Sr8Bi4O17 [Cm] by hybrid DFT (HSE06) → calculated energy gap 1.94 eV
Cs2RuO4 [No. 62] by hybrid DFT (HSE06) → calculated energy gap 2.70 eV
herzenbergite (SnS) by hybrid DFT (HSE06) → calculated energy gap 1.18 eV [lab value: band gap 1.09 eV (orthorhombic (GeS-type, Pnma), single crystal, 300 K, optical absorption)]
K3Ag3Bi2 [No. 166] by hybrid DFT (HSE06) → calculated energy gap 1.48 eV